formula & space group & system & expt. & theory & remark & volume [Å³/atom] \\
\hline
HfSn3Zr4N2 & Fmmm & - & - & DFT (PBEsol) & - & 18.9 \\
Si2CGe & P63mc & - & - & N12 & - & 14.5 \\
MgLu2CoO6 & R-3 & - & - & DFT (PBEsol) & - & 10.4 \\
HgMoF6 & R-3m & - & - & r2SCAN meta-GGA & doubtful: two programs disagree under PBEsol & 18.9 \\
Cs2AuCdI & P4/nmm & - & - & HSEsol+SOC & - & 45.1 \\
HgPbSSe & P63mc & - & - & DFT (PBEsol) & - & 31.0 \\
MoPt2-type VPt2 & - & -1.5% biaxial strain in the (010) plane & unstrained VPt2 (Immm): volume 14.39 Å³/atom (diffraction) & HSEsol & - & 13.7 \\
MoAgGa2 & P4/mmm & - & - & vdW-DF3-opt1 & - & 15.3 \\
ZrMo2SiC4 & P3m1 & +1% biaxial strain in the (10-10) plane & - & PET-OMat-S (machine-learned potential) & - & 13.2 \\
Fe2Ga2S5 & P-3m1 & - & - & r2SCAN+rVV10 & not the ground state & 18.9 \\
CGe3 & P-4m2 & - & - & PET-OMat-S (machine-learned potential) & - & 17.4 \\
stannite Cu2HgSiTe4 & - & - & - & PBEsol+U & - & 27.4 \\
CdGaPSe & R3m & - & - & rMS-RPBEl & - & 24.6 \\
BaMg4GeSi2 & P4/mmm & - & - & DFT (PBEsol) & - & 22.5 \\
ZnHgTe2 & P3m1 & - & - & r2SCAN+SOC & - & 31.8 \\
FeB (iron monoboride) & P-6m2 & +2.25% biaxial strain in the (11-20) plane & unstrained FeB (Pnma): volume 8.23 Å³/atom (300 K, diffraction) & HSE06 hybrid DFT & - & 8.1 \\
TiNbO4 & I-4m2 & -1% uniaxial strain along [001] & - & r2SCAN meta-GGA & - & 12.3 \\
CsB3S5 & P1 & - & - & AM05 & - & 23.4 \\
epsilon1-copper germanide & - & -1.5% biaxial strain in the (001) plane & - & DFT (PBEsol) & - & 12.1 \\
EuIn2O4I & P4/mmm & - & - & HSE06 hybrid DFT & - & 17.6 \\
PbSeS & Pmn21 & - & - & PET-OMat-S (machine-learned potential) & - & 30.8 \\
Mg2C (dimagnesium carbide) & Fm-3m & +2.25% biaxial strain in the (110) plane & - & r2SCAN+D4 & - & 13.7 \\
Li2Ga2STe3 & C2 & - & - & r2SCAN meta-GGA & - & 27.2 \\
α-AgGaO2 & R-3m & at 2.5 GPa & AgGaO2 (Pna21) at ambient pressure: volume 13.59 Å³/atom (293 K, diffraction) & HSE06 hybrid DFT & - & 11.9 \\
CaAg3Ga2 & Cmmm & -1% biaxial strain in the (001) plane & - & rev-vdW-DF2 & - & 19.6 \\
Be2SnSiAs4 & I-4 & +0.8% biaxial strain in the (110) plane & - & DFT (PBEsol) & - & 20.5 \\
MnNi5 & Cmmm & - & - & MACE-MPA-0 (machine-learned potential) & - & 11.3 \\
CdZn3SeTe3 & R3m & at 2 GPa & - & r2SCAN meta-GGA & - & 27.6 \\
Hf3Zn2In & P4/mmm & -0.5% uniaxial strain along [001] & - & HSE06 hybrid DFT & - & 19.2 \\
Au2Cu2Sn & I4mm & - & - & r2SCAN meta-GGA & - & 16.4 \\
Ba4Cu & Pm-3m & - & - & r2SCAN+D3(BJ)-ATM & - & 54.3 \\
InGaN2 & R-3m & - & - & LAK & - & 11.3 \\